Simulation summary

Calculations on a two-dimensional structure of monoclinic MoS2Se2W in Cm, #8 (3-layer) with PBE+D3(BJ) yield a calculated E_g^dir of 0.545 eV. In experiments on MoS2Se2W (alloy, P63/mmc), the optical gap is 1.74 eV (nanostructure, UV-Vis absorbance). Calculations on orthorhombic Cd2O4Sn in Pbam, #55 with GLLB-SC yield a calculated E_g^dir of 2.067 eV. With HSE06, we obtain for the (10-10) surface of Al2InN3 in P-3m1 (5.2 Å film) (remark: doubtful: the k-points may have missed a band edge, or a crossing of bands) a calculated E_g^dir of 0.318 eV. Calculations on MgO in Fm-3m with PBE+D4 yield a calculated E_g^dir of 4.449 eV. In the lab, MgO (Fm-3m) shows a band gap of 7.8 eV (rock-salt, approximate). With HSE06@PBE, we obtain for cubic H6Mg2Os (111) in Fm-3m, #225 (7.6-Å-thick slab) a calculated E_g^dir of 4.454 eV. Calculations on trigonal Mg3P2 (11-20) in P-3m1, #164 (10.3-Å-thick slab) with HSEsol yield a calculated E_g^dir of 1.465 eV. In the lab, bulk Mg3P2 (Ia-3) shows a band gap of 1.6 eV (approximate value). With revPBE+D3, we obtain for trigonal ordered Mg0.5Zn0.5Se in P3m1, #156 a calculated E_g^dir of 1.654 eV. With HSE06@PBE, we obtain for the (11-20) surface of GaAlPAs in P3m1 (7.9 Å film) a calculated E_g^dir of 2.388 eV. With HSE06@PBE, we obtain for trigonal LaO3Y (11-20) in P3m1, #156 (5.7-Å-thick slab) a calculated E_g^dir of 4.159 eV. Calculations on rhombohedral Sb2SeTe2 in R3m, #160 with PBE+D3(BJ) yield a calculated E_g^dir of 0.188 eV. Experiment gives Sb2SeTe2 (alloy, R-3m) a band gap of 0.24 eV (300 K, infrared transmission). Calculations on orthorhombic ordered InP0.6As0.4 (100) in Imm2, #44 (6.4-Å-thick slab) with PBE yield a calculated E_g^dir of 0.813 eV. In the lab, InP0.6As0.4 (alloy, F-43m) shows a band gap of 0.93 eV (film, 4 K, photoluminescence). With r2SCAN, we obtain for tetragonal HfO2 (100) in P42/nmc, #137 (10.7-Å-thick slab) a calculated E_g^dir of 4.355 eV. Experiment gives bulk HfO2 (phase not stated) a smallest direct gap of 5.9 eV.